{"formula": "In6S7", "sg": "P21/m", "xc": "GGA-PBEsol", "cell volume per atom [Å³ per atom]": 22.6, "measured": "volume 22.86 Å³/atom (diffraction)"}
{"formula": "Ba2CaTi3O9", "sg": "P4/mmm", "xc": "SevenNet-0 (machine-learned potential)", "cell volume per atom [Å³ per atom]": 12.7}